Computed values

| crystal | space group | case | method | remark | result | measured |
|---|---|---|---|---|---|---|
| matlockite-type BaHCl (100) | - | 10.9 Å film | HSE06@PBE | - | calculated minimum vertical band gap 4.458 eV | - |
| BN | Fmm2 | sheet, 5 layers | revPBE | - | ionization energy 5.76 eV | - |
| ordered In0.5Ga0.5Sb (11-20) | P3m1 | 8.9 Å film | DFT-PBEsol | - | average nearest-neighbor distance 2.679 angstrom; height difference between the highest and lowest nuclei in the film 7.522 angstrom; shortest nearest-neighbor distance 2.614 angstrom | - |
| Sb2Te3 (010) | Immm | 12.5 Å film | PBE+D3(BJ) | - | vacuum work function 4.11 eV | Sb2Te3 (R-3m): work function 4.45 eV |
| normal spinel Mg2SnO4 | - | - | DFT-HSE06 | - | calculated electronic band gap 3.75 eV | - |
| CaPtGa | Pnma | (010) surface, 6.6 Å film | DFT (LDA) | doubtful | D(E) averaged from about 0.2 eV below to about 0.2 eV above E_F 0.461 states/eV per atom | - |
| NbN | - | thin film exposing the (10-10) face, about 8 Å thick | DFT-PBE | - | a 2.982 angstrom; unit-cell edge length b 5.566 angstrom; average nearest-neighbor distance 2.155 angstrom; separation of the outermost nuclei along the surface normal 6.432 angstrom | - |
| SnSSe | P3m1 | - | DFT (LDA) | - | volume per atom 23.2 A^3/atom | - |
| AuNiSn | - | (001) film, about 12 Å thick, with Sb for the outermost Sn | AM05 | doubtful | D(E) averaged from about 0.2 eV below to about 0.2 eV above E_F 0.782 states/eV per atom | - |
| ordered Hf0.5Ti0.5O2 | - | thin film exposing the (100) face, about 8 Å thick, with Se for the outermost O | DFT-HSE06 | - | electron affinity χ 3.87 eV | - |
| Co3Cu3Al2 | R-3m | - | DFT-PBEsol | - | D(E) averaged from about 0.2 eV below to about 0.2 eV above E_F 0.807 states/eV per atom; electron spin polarization in an energy window around E_F -45.16 %; largest single-site spin moment (m_max) 1.266 Bohr magnetons | - |
| In (10-10) | P63/mmc | 8.7 Å film | DFT-PBE | doubtful: it includes the strain energy of another functional's geometry | E_surf 0.26 J/m² | In (I4/mmm): mean surface energy 0.63 J/m² (generally measured just below melting point) |
| ordered Zr0.75Ti0.25O2 | I-42m | neutral V_O (3-fold site), 24-atom cell, from the pure elements | DFT-PBEsol | - | ΔE_f 5.83 eV | - |
| ordered MoS1.5Se0.5 | P2/m | two-dimensional crystal, 2 layers | MACE-MPA-0+D3(BJ) (machine-learned potential) | - | cleaving energy 0.56 J/m² | - |
| CaCu2Si2 | I4/mmm | Ge_Si, 25% Ge | DFT-PBEsol | - | D(E) averaged from about 0.4 eV below to about 0.4 eV above E_F 0.321 states/eV per atom | - |
| CoAg (11-20) | P-6m2 | 5.4 Å film | DFT-PBE | - | E_surf 1.03 J/m² | - |
| Th | Fm-3m | - | DFT-PBEsol | - | volume per atom 30.2 A^3/atom | volume 32.86 Å³/atom (diffraction) |
| ordered Cd0.5Hg0.5Te (11-20) | P3m1 | 4.6 Å film | optB86b-vdW | - | electron affinity χ 3.60 eV | - |
| BeZrB | P-6m2 | Sc_Zr, 1 in 8 | DFT-r2SCAN | - | D(E) averaged from about 0.4 eV below to about 0.4 eV above E_F 0.399 states/eV per atom | - |
| Pb4SnSe5 | R-3m | (11-20) surface, 4.4 Å film | DFT-PBE | - | ionization energy 4.68 eV | - |
| Hf3S5Se | P3m1 | Sb_S (site 5 of 5), 1 in 20 | vdW-DF-cx | doubtful: the moment doesn't fit the electron count, so bands are partly filled on this k-mesh | total magnetization of the cell 0.556 Bohr magnetons; largest single-site spin moment (m_max) 0.263 Bohr magnetons | - |
| MoP2 | Cmc21 | - | r2SCAN+rVV10 | - | D(E) averaged from about 0.2 eV below to about 0.2 eV above E_F 0.159 states/eV per atom | - |
| In4AsN3 | Pm-3m | - | DFT-PBEsol | - | volume per atom 15.3 A^3/atom | - |
| RuCuAl4 (100) | I422 | 5.9 Å film | DFT-r2SCAN | - | E_surf 1.81 J/m² | - |
| hexagonal MoP | - | under +2% of biaxial strain in the (0001) plane | DFT-PBE | - | D(E) averaged from about 0.4 eV below to about 0.4 eV above E_F 0.453 states/eV per atom | - |
| Ta2O5 | Cmmm | (110) surface, 7.4 Å film | DFT-PBE | - | electron affinity χ 3.85 eV | Ta2O5 (phase not stated): electron affinity 3.3 eV |
| InGaO3 (0001) | R-3 | 9.4 Å film | HSE06@PBE | - | calculated electronic band gap 3.44 eV | bulk InGaO3 (β-Ga2O3 type, C2/m): band gap 3.3 eV (approximate) |
| 4H-NbSe2 | - | two-dimensional crystal, 5 layers | MS2 | - | vacuum work function 5.73 eV | NbSe2 (P63/mmc): work function 5.9 eV |
| SnSi5Ge6 | P3m1 | In_Sn, 1 in 4 | r2SCAN+rVV10 | doubtful: the moment doesn't fit the electron count, so bands are partly filled on this k-mesh | calculated electronic gap between occupied and empty levels 0.000 eV | - |
| MgCd2Pb3O6 | Imm2 | - | r2SCAN+rVV10 | - | enthalpy of formation -1.31 eV per atom | - |
| ordered SnSi1.5Ge1.5C | P1 | B_C (next to 1 Si), 1 in 6 | DFT-PBE | - | a 3.698 angstrom; unit-cell edge length b 5.483 angstrom; cell length c 10.06 angstrom; average distance from the dopant site to its nearest neighbor 1.979 angstrom; ΔV_atom/V_atom 0.536 % | - |
| FePS3 | C2/m | Cl_S (site 1 of 2), 16.7% Cl | rev-vdW-DF2 | - | calculated electronic gap between occupied and empty levels 0.000 eV | - |